First-principles data

crystal	space group	case	method	remark	result	experiment
TaC	P-62m, #189	-	PBEsol	-	mean atomic volume 11.9 Å³/atom	TaC (Fm-3m): volume = 11.04 Å³/atom (diffraction)
MgHfO3	P4mm	-	rev-vdW-DF2	doubtful	reciprocal of the direction-averaged inverse hole effective mass 1.742 m_e	-
CaAgSb	Pnma	+1.5% biaxial strain in the (001) plane, other dimensions held	ωB97X	-	computed minimum vertical band gap 4.761 eV; median optical transition energy 7.403 eV	-
α-HgNa	-	-	LDA	-	DOS near EF (about ±0.2 eV) 0.365 states/eV per atom	-
InSiTe3	-	atomically thin sheet, -1.5% biaxial strain in its plane	LDA	-	CBM effective mass 0.29 m_e	-
GaB5P6	P3m1, #156	+3% biaxial strain in the (10-10) plane, other dimensions held	MS-B86bl	-	DOS near EF (about ±0.4 eV) 0.061 states/eV per atom	-
In2Cu2Pd3	R-3m, #166	-1% biaxial strain in the (0001) plane	r2SCAN+SOC	-	DOS near EF (about ±0.2 eV) 0.336 states/eV per atom	-
NiAs-type MgS	P63/mmc	-	LDA	-	computed Eg 3.26 eV	-
Ag2Nb	P6/mmm, #191	-	PBEsol	-	formation energy from the elements 0.18 eV per atom	-
In4AuIrCaSr	P1, #1	-	HSE06	-	DOS near EF (about ±0.4 eV) 0.382 states/eV per atom	-
TiNaPO5	C2/c, #15	-	HSE06	-	computed minimum vertical band gap 4.636 eV	-
CBrAs	R3m	-1.5% biaxial strain in the (0001) plane, other dimensions held	LDA	doubtful	CBM effective mass 0.75 m_e	-
AgCoLa2	P2/m, #10	-	PET-OMat-S (machine-learned potential)	-	mean atomic volume 24.8 Å³/atom	-
Ga2BAs2Sb	P3m1	-	PET-OMAD-S (machine-learned potential)	-	lowest zone-centre optic mode frequency (negative when imaginary) 23.55 cm-1	-
NbRb3O4	I-42m, #121	+3% biaxial strain in the (100) plane	SevenNet-l3i5+D3(BJ) (machine-learned potential)	-	E_strained − E_unstrained 4.277 meV atom⁻¹; mean biaxial stress (tension positive) 0.944 GPa	-
Ni3GeSe2	P63/mmc, #194	-	BEEF-vdW	-	formation energy from the elements -0.20 eV per atom	-
Hg6Se4TeS	C222, #21	-	Stillinger-Weber (force field)	-	bulk modulus B0 52 GPa	-
Cr2La2CSi2	I4/mmm, #139	at 6 GPa	PBEsol+DMFT	-	largest paramagnetic-state d-shell local moment at long times 0.425 μ_B; maximum instantaneous local moment of a d shell 1.942 μ_B; ratio of the quasiparticle effective mass to the band mass 1.260	-
Fe5B2Si	I4/mcm, #140	+2.4% uniaxial strain along [100]	PBEsol	-	total magnetic moment per atom 0.97 μB/atom	unstrained Fe5B2Si (tetragonal Cr5B3 type, I4/mcm): saturation moment per atom = 1.133 μB (ceramic, 5 K, SQUID magnetometry)
In2Ba3As2P2	Cm, #8	+0.75% biaxial strain in the (001) plane	HSE06	-	computed Eg 0.79 eV	-
AlInCu2Se4	Aem2, #39	-	AK13	-	CBM effective mass 0.18 m_e	-
Al5CuRh4	P4/mmm, #123	-	r2SCAN	-	formation energy from the elements -0.99 eV per atom	-
C13H16Ru	P-1, #2	at 2 GPa	vdW-DF-cx	-	computed minimum vertical band gap 3.211 eV	-
SnPb2SiP4	I-4, #82	-	PBEsol	doubtful: the gap is so narrow that the bands may be inverted	CBM effective mass 0.20 m_e	-